First-principles data

HSE06 gives tetragonal calcium molybdate (I41/amd) a calculated least direct gap of 5.27 eV and a calculated band gap with spin-orbit coupling of 5.27 eV. In the lab, CaMoO4 (I41/a) shows a band gap of 4.76 eV (single crystal, optical absorption edge) and a band gap of 3.87 eV (powder, optical band gap).
r²SCAN+rVV10 gives orthorhombic AgZn2AlO4 (Pmn21) a calculated least direct gap of 1.35 eV.
HSE06+D3 gives cubic Nd3Au3Sb4 (I-43d) (remark: 4f levels left out) a calculated least direct gap of 1.13 eV.
HSE06 gives β-LiAsSe2 a calculated least direct gap of 1.08 eV and a calculated band gap with spin-orbit coupling of 0.88 eV. Experimentally, it has a band gap of 1.11 eV (powder) and a band gap of 1.06 eV (powder).